{"compound": "ZrPdAuIn", "space_group": "F4̄3m, cubic", "method": "r2SCAN", "elastic shear modulus [GPa]": 27, "Young modulus [GPa]": 77}
{"compound": "LuW₄B₄", "space_group": "Immm, orthorhombic", "method": "r2SCAN", "volume [Å^3/atom]": 11.6}
{"compound": "Fr₂CdSnTe₄", "space_group": "I4̄2m, tetragonal", "method": "r²SCAN+rVV10", "heat of formation [eV/atom]": -0.78}
{"compound": "BaLaCoO₄", "space_group": "I4mm, tetragonal", "method": "r²SCAN+U", "remark": "the magnetic order is undecided", "net spin moment [μB/atom]": 0.29}
{"compound": "barium hexafluorozirconate", "space_group": "R3̄, rhombohedral", "method": "HSE06", "computed direct gap Eg^dir [eV]": 9.12}
{"compound": "Bi₈Te₉", "space_group": "R3̄m, rhombohedral", "method": "r²SCAN+rVV10", "volume [Å^3/atom]": 35.0, "measured": "volume = 34.02 Å³/atom (diffraction)"}
{"compound": "hexagonal gadolinium oxide", "method": "PBEsol", "Hubbard-I promotion energy of an f electron into empty conduction states [eV]": 9.0}
{"compound": "Mg₉Cr₂Sb₂Se₇", "space_group": "I4/mmm, tetragonal", "method": "r²SCAN+rVV10", "heat of formation [eV/atom]": -1.06}
{"compound": "BGGSe", "space_group": "P1, triclinic", "method": "an optimally tuned hybrid (PBE-based, with a spin-orbit correction)", "computed lowest direct band gap minus fundamental band gap from the optimally tuned hybrid [eV]": 0.18}
{"compound": "LiMo₃NS₅", "space_group": "Cm, monoclinic", "method": "r²SCAN+rVV10", "computed band gap [eV]": 0.87}
{"compound": "CuNi6O8", "space_group": "Immm", "method": "r2SCAN", "net spin moment [μB/atom]": 0.05}
{"compound": "Na₃LaAl₂P₄", "space_group": "Cm, monoclinic", "method": "HSE06", "computed direct gap Eg^dir [eV]": 2.15}